Simulation summary

Crystal & Space group & System & Theory & Remark & Result & measured \\
\hline
alpha-scandium & - & - & DFT (LDA) & - & volume 22.5 Å³ per atom & volume 24.97 Å³/atom (diffraction) \\
ZrMg2 & Fd-3m & - & MACE-MPA-0 (machine-learned potential) & - & volume 22.4 Å³ per atom & - \\
Zn2AsBr & P2 & biaxially strained by +0.8% in the (001) plane & PET-MAD-S 1.6+D3(BJ) (machine-learned potential) & - & energy relative to the unstrained cell 0.657 meV/atom; mean in-plane stress, positive in tension 0.563 GPa & - \\
AuLu & Pm-3m & cell parameters taken from MgAu & AM05 & - & theoretical band gap 0.00 eV & unstrained AuLu (CsCl type, Pm-3m): band gap 0 eV (a metal, no gap) \\
GeSSe & P3m1 & - & PET-MAD-S 1.6+D3(BJ) (machine-learned potential) & - & formation energy -0.26 eV per atom & - \\
sodium orthovanadate & I-42m & biaxially strained by +2.4% in the (001) plane & DFT (PBE) & - & energy relative to the unstrained cell 2.588 meV/atom; mean in-plane stress, positive in tension 1.087 GPa & - \\
gallium(II) sulfide & P-6m2 & (0001) plane strained biaxially by +3%, remaining dimensions unchanged & GW (G0W0 from PBE) & - & theoretical band gap 2.04 eV & unstrained GaS (phase not stated): band gap 2.5 eV (indirect, bulk) \\
TiSiC2 & P3m1 & uniaxial strain ∥ [11-20]: -2.4%, transverse dimensions constant & DFT (PBEsol) & - & energy relative to the unstrained cell 8.026 meV/atom; uniaxial stress, positive in tension -8.719 GPa & - \\
Ti4CuLiS8 & F-43m & [111] axis strained uniaxially by +1% & PET-OMAD-S (machine-learned potential) & - & volume 17.5 Å³ per atom & - \\
rhodochrosite (MnCO3) & R-3c & - & PBEsol+U & not the ground state & magnetic moment 1.00 μB per atom & - \\
Pb3Cd3S5Se & P3m1 & - & DFT (PBEsol) & - & formation energy -0.45 eV per atom & - \\
In2PAs & P-4m2 & - & GW (G0W0 from PBE) & - & theoretical smallest direct gap 0.630 eV & - \\